Pb<sub>3</sub>Si<sub>3</sub>CGe<sub>5</sub> (space group #156) by PET-OMat-S (machine-learned potential) => bulk modulus 52 GPa
Mo (space group Im-3m) by LDA => bulk modulus 301 GPa [observed: bulk modulus 261.2 GPa]
AlCNi<sub>3</sub> (space group #221) by LDA => bulk modulus 248 GPa
MgTa2O6 (space group Cmmm) by SevenNet-0 (machine-learned potential) => bulk modulus 169 GPa [observed: MgTa2O6 (P42/mnm): bulk modulus 205.8 GPa (powder, high-pressure synchrotron X-ray diffraction)]
Al2NP (space group P-4m2) by PBE+D3(BJ) => bulk modulus 122 GPa
GaSb by PBE => bulk modulus 45 GPa [observed: bulk modulus 56.5 GPa]
TlMo3N (space group Pm-3m, no. 221) by PET-OMat-S (machine-learned potential) => bulk modulus 222 GPa
wurtzite HgTe (space group P63mc), on the lattice of CdTe by PBEsol => bulk modulus 44 GPa [observed: unstrained HgTe (zincblende, F-43m): bulk modulus 43 GPa]
NaCuF<sub>2</sub> (space group #123) by SevenNet-l3i5 (machine-learned potential) => bulk modulus 63 GPa
Mg<sub>2</sub>Hg<sub>4</sub>S<sub>5</sub>Se (space group #156) by PET-OMat-S (machine-learned potential) => bulk modulus 49 GPa
Cd3BeSe3Te (space group P3m1) by PBEsol => bulk modulus 53 GPa
Mg<sub>2</sub>GeSiO<sub>6</sub> (space group #9) by SevenNet-0 (machine-learned potential) => bulk modulus 91 GPa
HfMoC (space group #62) by MACE-MPA-0 (machine-learned potential) => bulk modulus 186 GPa
Sc<sub>2</sub>AlN<sub>3</sub> (space group #164) by LDA => bulk modulus 239 GPa
ordered HgS<sub>0.5</sub>Te<sub>0.5</sub> (space group #160), with the lattice vectors of Cd<sub>2</sub>STe by PBEsol => bulk modulus 53 GPa
CaLu<sub>2</sub>ZrCu<sub>4</sub> (space group #166) by MACE-MPA-0 (machine-learned potential) => bulk modulus 67 GPa
In2GaAlO6 (space group R3) by MACE-MPA-0 (machine-learned potential) => bulk modulus 180 GPa
In<sub>2</sub>GaAl<sub>2</sub>P<sub>5</sub> (space group #160) by GFN1-xTB (tight binding) => bulk modulus 70 GPa
Ge by PBE => bulk modulus 59 GPa [observed: bulk modulus 76 GPa (diamond)]
InGaAl3As5 (space group R3m) by PET-MAD-S 1.6 (machine-learned potential) => bulk modulus 64 GPa
CoNiAl (space group #216) by SevenNet-l3i5 (machine-learned potential) => bulk modulus 141 GPa
SnGe<sub>2</sub>C<sub>3</sub> (space group #9), ordered P1 structure by PET-MAD-S 1.6 (machine-learned potential) => bulk modulus 163 GPa
Zr<sub>2</sub>TiN<sub>3</sub> (space group #10) by PET-OMat-S (machine-learned potential) => bulk modulus 240 GPa
InGaPAs (space group I212121) by r2SCAN => bulk modulus 71 GPa